DFT results

AgCuIn2Se4(100) surface (I-42m, no. 121), 11.8 Å film by HSE06 → theoretical minimum direct band gap 1.020 eV; vs lab value: AgCuIn2Se4 (alloy, I-42d): band gap = 1.14 eV (film, optical absorption)